Computed values

Within PBE+D3(BJ), Cl_Se in VSe₂ (vanadium diselenide) (P3̄m1, No. 164) ((0001)-oriented, in-plane biaxial strain of +1.5%, 1 of 16 sites doped) (remark: doubtful) is found to have a total spin magnetic moment of the cell of 0.423 Bohr magnetons.
Neutral V_O (next to 2 Ti) in BaTiO₃ (barium titanate) (Pm, No. 6) (30-site supercell) was studied in PBEsol, where its mean outward displacement of first-shell atoms from the defect site equals 0.148 angstrom and its maximum change in position of a host atom equals 0.167 angstrom.
Within PBEsol, chalcopyrite silver gallium selenide(110) (6.3-Å-thick slab) is found to have an IP of 5.8 eV.
The (0001) surface of Cu2Al3 (P-3m1) (5.1 Å film) was studied in PET-OMAD-S (machine-learned potential), where its γ_surf equals 1.2 J/m².
Neutral V_Na (site 2 of 3) in Na₅ReO₆ (C2/m, No. 12) (36-atom cell, chemical potentials of the pure elements) was studied in MACE-MPA-0+D3(BJ) (machine-learned potential), where its formation energy E_f equals 3.2 eV.
Within HSE06, Co_Ga in ordered In₀.₅Ga₀.₅Se (R3m, No. 160) (1 out of 7) is found to have a total spin magnetic moment of the cell of 2 Bohr magnetons and a largest single-site spin moment (m_max) of 2.315 Bohr magnetons.
Within PBEsol, PdSeS(010) (P2₁2₁2₁, No. 19) (11.5-Å-thick slab) is found to have a γ_surf of 0.6 J/m².
Neutral Asᵢ in Ta₂Nb₄AsP₅ (Cm, No. 8) (36-atom cell, chemical potentials of the pure elements) was studied in r²SCAN (remark: doubtful), where its formation energy E_f equals 4.8 eV.
A 2D slab of B₂CTe (R3m, No. 160) (2 layers thick) was studied in rev-vdW-DF2 (remark: doubtful), where its vacuum work function equals 3.3 eV.
Pb_In (site 2 of 3) in ordered In₀.₇₅Ga₀.₂₅Te (P3m1, No. 156) (1 out of 12) was studied in r2SCAN+rVV10 (remark: doubtful: the moment doesn't fit the electron count, so bands are partly filled on this k-mesh), where its total spin magnetic moment of the cell equals 0.556 Bohr magnetons and its largest single-site spin moment (m_max) equals 0.084 Bohr magnetons.
N substituting for O (next to 1 Ge, 1 Mg and 2 Zn) in MgZnGeO4 (Imma) (1 in 16) was studied in PBEsol, where its theoretical largest energy gap near the Fermi level equals 1.188 eV and its theoretical HOMO-LUMO energy gap ΔEHL equals 0.000 eV.
Within PW91, a neutral Ge vacancy (site 1 of 2) in Ge2SiN4 (Cc) (28-atom cell) is found to have a total spin magnetic moment of the cell of 4 Bohr magnetons and a largest single-site spin moment (m_max) of 0.646 Bohr magnetons.
Within PBE, the (010) surface plane of TiSi₂ (titanium disilicide) (Immm, No. 71) (11.9-Å-thick slab) is found to have an electronic density of states at the Fermi level N(EF) of 0.449 states/eV per atom.
Within MACE-MPA-0 (machine-learned potential), Sn_P (site 1 of 3) in ordered GaP₀.₇₅As₀.₂₅ (R3m, No. 160) (1 out of 12) is found to have a substitution energy of 1.5 eV.
The (110) surface of K2TlIn (F-43m) (11.6 Å film) was studied in CHGNet 0.3.0 (machine-learned potential), where its γ_surf equals -0.1 J/m².
S_P in Fe₃P (triiron phosphide) (I4̄, No. 82) (12.5% S doping) was studied in PBE, where its a-axis length equals 9.050 angstrom, its c equals 4.369 angstrom, its mean dopant–neighbour distance over the 9 closest atoms equals 2.313 angstrom and its relative change in volume per atom equals 0.034 %.
Within r2SCAN+D4, InGaS3 (R32) (remark: doubtful: it includes the strain energy of another functional's geometry) is found to have a formation energy from the elements of -0.7 eV/atom.
Within HSE06, a (010)-oriented film of KO₃Cl (approximately 11 Å thick) is found to have a theoretical energy gap of 6.9 eV.
Within RPBE, Cr substituting for V in KVH3 (Pm-3m) (1 in 8) is found to have a total spin magnetic moment of the cell of 1 Bohr magnetons and a largest single-site spin moment (m_max) of 3.448 Bohr magnetons.
Within PBEsol, Na₃LiInVO₆ (P1, No. 1) (remark: doubtful) is found to have an electron effective mass m* of 4.59 m₀.
FePdSn₃Pb (C2, No. 5) was studied in SevenNet-0 (machine-learned potential), where its formation energy from the elements equals -0.1 eV/atom.
Within PBE, β-silicon nitride(0001) (P6₃/m, No. 176) (5.9-Å-thick slab) is found to have a CBM depth below vacuum of 3.9 eV. In experiments on Si3N4 (amorphous), the electron affinity is 2.1 eV.
Within GFN1-xTB (tight binding), a neutral O interstitial in WMoS2Se2 (P-6m2) (24-atom cell) is found to have a theoretical largest energy gap near the Fermi level of 0.558 eV and a theoretical HOMO-LUMO energy gap ΔEHL of 0.558 eV. Experiment gives WMoS2Se2 (alloy, P63/mmc) an optical gap of 1.74 eV (nanostructure, UV-Vis absorbance).
ReSTe (P63mc) was studied in PBE+D3(BJ), where its a-axis length equals 3.228 angstrom, its c equals 13.08 angstrom, its crystal density equals 9.731 g/cm^3, its mean nearest-neighbour distance equals 2.496 angstrom and its average spacing between adjacent layers equals 6.541 angstrom.